Simulation summary

crystal & case & theory & result & experiment \\
\hline
hexagonal Li3P & temperature: 600, doping: 20 & r2SCAN & conductivity mass with 10²⁰ electrons per cm³ at 600 K 0.34 mₑ; complexity factor with 10²⁰ electrons per cm³ at 600 K 1.9; peak power factor with electrons at 600 K for 10 fs along the best axis 16.6 μW/(cm K²); conductivity mass with 10²⁰ holes per cm³ at 600 K 1.03 mₑ; complexity factor with 10²⁰ holes per cm³ at 600 K 2.4; peak power factor with holes at 600 K for 10 fs along the best axis 39.6 μW/(cm K²) & - \\
stishovite (SiO2) & - & r2SCAN+D4 & volume 8 Å³ per atom & volume = 7.77 Å³/atom (300 K, diffraction) \\